Within r²SCAN, InAl4Sb4As (I-4) is found to have a transverse sound velocity v_t of the polycrystalline aggregate of 2.680 km s⁻¹ and an elastic Debye temperature θ_D of 288.7 K. NTe (Cmcm) was studied in SCAN+rVV10, where its mean density of states in a window of roughly ±0.2 eV centred on E_F equals 0.226 states/eV per atom and its avg. Fermi velocity v_F equals 7.880 10⁵ m/s. InSnCrH₆ (P6̄m2) was studied in rVV10, where its ρ_calc equals 4.384 g/cm3, its mean nearest-neighbour (NN) spacing equals 1.838 Å, its lattice parameter along the a axis equals 4.732 Å, its unit-cell edge length c equals 5.696 Å and its first-shell ⟨d⟩ at the H site equals 1.664 Å. Within SCAN, an atomically thin sheet of WReSe₄ is found to have a WF of 4.4 eV. Measurements on ScNi2 (Fd-3m) at ambient pressure find a volume of 13.72 Å³/atom (diffraction). Within r²SCAN+rVV10, ScNi₂ (Fd3̄m) (at 2.5 GPa) is found to have an average volume per atom of 13 Å^3/atom. Within r²SCAN+rVV10, IrTeF (P3m1) is found to have an electron effective mass m* of 0.97 m₀. In the lab, unstrained C7H5NO5 (P-1) shows a volume of 9.91 Å³/atom (120 K, diffraction). C₇H₅NO₅ (P1̄) (-1.6% biaxial strain in the (100) plane) was studied in HSE06+D3, where its average volume per atom equals 10 Å^3/atom. ordered Ta₀.₅Nb₀.₅Mo (Pmmm) (-2% biaxial strain in the (010) plane) was studied in r²SCAN, where its minimum optical phonon frequency ω_min at the Γ point (imaginary modes negative) equals 167.1 cm^-1. Within LDA, Zr₃B₂ (P4/mbm) (remark: doubtful: it includes the strain energy of another functional's geometry) is found to have a formation enthalpy of -0.5 eV/atom. Within SevenNet-0 (machine-learned potential), Cd3Mg3S2Se4 (P3m1) is found to have an average volume per atom of 27 Å^3/atom. Within AM05, Mg₂AgGaTe₃Se (Cm) (Cm order with 50% unlike pairs) (remark: doubtful: it includes the strain energy of another functional's geometry) is found to have a relative energy vs. the Cm ordering with 67% heteroatomic pairs of 14.95 meV per atom. Within rVV10, Hf₄NbVSe₆Te₆ (P1) (remark: doubtful) is found to have a mean density of states in a window of roughly ±0.4 eV centred on E_F of 0.436 states/eV per atom and a largest local magnetic moment (spin contribution) of 1.726 μB.